Computed values

crystal  space group  case  observed  method  result
Mg4BeSe5  I-4  -  -  r²SCAN+rVV10  shear modulus 22 GPa; Young's modulus 58 GPa
LiZnAlS3  Cc, no. 9  -  -  DFT-r2SCAN  net magnetic moment 0.0 μB/atom
Sn3Ge(112) surface  P-4m2, no. 115  -  -  DFT-r2SCAN  surface energy 0.7 J/m2
MnPt3O6  Cmmm, no. 65  temperature: 300  -  Boltzmann equation in PET-OMat, on a structure that the potential relaxed and DFT didn't  mean lattice thermal conductivity at 300 K by the Boltzmann equation in a learned potential 31.48 W/(m K); lattice thermal conductivity in its best direction at 300 K by the Boltzmann equation in a learned potential 40.39 W/(m K); lattice thermal conductivity in its worst direction at 300 K by the Boltzmann equation in a learned potential 22.70 W/(m K); ratio of the best direction's lattice thermal conductivity to the worst's at 300 K by the Boltzmann equation in a learned potential 1.78; mean lattice thermal conductivity with one isotope of each element at 300 K by the Boltzmann equation in a learned potential 31.74 W/(m K); mean width of the phonons, as a share of their frequency, at 300 K by the Boltzmann equation in a learned potential 0.70 %
ZnAlON  Pmc21, no. 26  -  -  DFT-HSE06  formation energy -1.6 eV/atom
Na3C6S  Pmmn, no. 59  -  -  DFT-r2SCAN  net magnetic moment 0.0 μB/atom
Ge2SiO6  P42/mnm  temperature: 300, grain: 20  -  DFT-r2SCAN  lattice thermal conductivity along c at 300 K by the Boltzmann equation in r2SCAN 42.39 W/(m K)
LiCo2  Fd-3m, no. 227  -  -  DFT-r2SCAN  net magnetic moment 1.1 μB/atom
WMoSe2S2  Pm, no. 6  -  WMoSe2S2 (alloy, P63/mmc): optical gap 1.74 eV (nanostructure, UV-Vis absorbance)  DFT-HSE06  calculated band gap 1.4 eV
NiGe2SiO7  P1  double counting: following, kelvin: 600  -  r²SCAN+DMFT at 600 K, paramagnetic  paramagnet's largest lasting local moment along one axis by DMFT 1.89 μB; largest instantaneous local moment along one axis by DMFT 1.92 μB
ZnMn3O4  I-42m, no. 121  -  -  r²SCAN+U  bulk modulus 126 GPa
SrHfV2MoO11  Cc  -  -  DFT-r2SCAN  shear modulus 32 GPa; Young's modulus 79 GPa
CuAu-ordered GaAlN2  -  temperature: 300  -  Boltzmann equation in r²SCAN  mean lattice thermal conductivity at 300 K by the Boltzmann equation in r2SCAN 145.26 W/(m K); lattice thermal conductivity in r2SCAN at 300 K in the worst direction 119 W/(m K); ratio of the best direction's lattice thermal conductivity to the worst's at 300 K by the Boltzmann equation in r2SCAN 1.34; mean width of the phonons, as a share of their frequency, at 300 K by the Boltzmann equation in r2SCAN 0.30 %; share of the lattice thermal conductivity that is tunnelling between modes at 300 K by the Boltzmann equation in r2SCAN 0.00 %
rutile TaO2  P42/mnm  -  -  DFT-r2SCAN  root-mean-square Fermi velocity 5.48 10⁵ m/s; plasma frequency along a 2.98 eV; plasma frequency along b 2.98 eV; plasma frequency along c 7.58 eV
15R-ZnS  R3m  -  ZnS (sphalerite, F-43m): formation enthalpy -205.98 kJ/mol (298.15 K)  DFT-r2SCAN  formation energy -1.0 eV/atom
LuTe2  P-3m1, no. 164  -  -  r²SCAN+D4  spin polarisation of the current, negative for the minority spin 0.00 %; root-mean-square Fermi velocity 5.02 10⁵ m/s; plasma frequency along a 3.98 eV; plasma frequency along b 3.98 eV; plasma frequency along c 3.19 eV; lowest plasma frequency of any direction 3.19 eV
In4GaP5  C2, no. 5  -  -  DFT-HSE06  net magnetic moment 0.0 μB/atom
NaBaAg(150) surface  Cmcm, no. 63  -  -  DFT-r2SCAN  work function 2.6 eV
InZrSe3  R-3  -  -  DFT-r2SCAN  net magnetic moment 0.0 μB/atom
Cu3Ti3O8  C2/m, no. 12  -  -  r²SCAN+U  calculated band gap 1.4 eV
Ga4GeSe4  I-4  -  -  TASK  calculated excess of the least direct gap over the band gap in TASK 0.00 eV
Li2LuScCO2  P21/m, no. 11  -  -  DFT-r2SCAN  shear modulus 99 GPa; Young's modulus 237 GPa
Be4SiO3N2  I-4m2, no. 119  temperature: 300, grain: 20  -  Boltzmann equation in r²SCAN  mean lattice thermal conductivity at 300 K by the Boltzmann equation in r2SCAN 200.56 W/(m K); lattice thermal conductivity in its worst direction at 300 K by the Boltzmann equation in r2SCAN 95.39 W/(m K); ratio of the best direction's lattice thermal conductivity to the worst's at 300 K by the Boltzmann equation in r2SCAN 2.65; mean width of the phonons, as a share of their frequency, at 300 K by the Boltzmann equation in r2SCAN 0.19 %; share of the lattice thermal conductivity that is tunnelling between modes at 300 K by the Boltzmann equation in r2SCAN 0.12 %; mean lattice thermal conductivity in r2SCAN at 300 K in grains of 20 nm 37.2 W/(m K)
V6AlAs  F4132, no. 210  -  -  DFT-r2SCAN  formation energy -0.3 eV/atom
Bi2FeTa3O12  Pc  -  -  r²SCANh  volume 13 Å³/atom
AuBiSb  P213, no. 198  -  -  r²SCAN+rVV10  formation energy 0.0 eV/atom
TlGa3Al4I16  P2  -  -  DFT-r2SCAN  net magnetic moment 0.0 μB/atom
ZnAl4P4S  P3m1  temperature: 300, grain: 20  -  DFT-r2SCAN  lattice thermal conductivity in its best direction at 300 K by the Boltzmann equation in r2SCAN 33.15 W/(m K); mean lattice thermal conductivity with one isotope of each element at 300 K by the Boltzmann equation in r2SCAN 27.61 W/(m K); share of the heat-carrying phonons' scattering that is by four-phonon collisions at 300 K by the Boltzmann equation in r2SCAN 10.0 %; free path beyond which half of the heat is carried at 300 K by the Boltzmann equation in r2SCAN 90.7 nm; lattice thermal conductivity along a at 300 K by the Boltzmann equation in r2SCAN 33.15 W/(m K); lattice thermal conductivity along b at 300 K by the Boltzmann equation in r2SCAN 33.15 W/(m K)
Y6Sc7Te14  R-3  wavelength: 633, thickness: 10  -  r²SCAN, from the optical spectrum  plasma energy of the free electrons 3.30 eV
Zn2GaO2N  R3m, no. 160  temperature: 300  -  DFT-r2SCAN  lattice thermal conductivity along c at 300 K by the Boltzmann equation in r2SCAN 33.79 W/(m K)
Sc8O6N  Fm-3m, no. 225  spin-orbit: if heavy  -  DFT-r2SCAN  logarithmic mean energy of the phonons that couple in r2SCAN, with any correction for spin-orbit coupling 32.4 meV; London penetration depth without defects in r2SCAN, with any correction for spin-orbit coupling 86 nm; coherence length without defects in r2SCAN, with any correction for spin-orbit coupling 89 nm; spread of the superconducting gap over the Fermi surface in r2SCAN, with any correction for spin-orbit coupling 65 %; product of λ and the phonons' mean square energy in r2SCAN, with any correction for spin-orbit coupling 688 meV²; thermodynamic critical field at 0 K 33 mT
Li6TaTe4I3  R3, no. 146  -  -  DFT-HSE06  calculated band gap 2.7 eV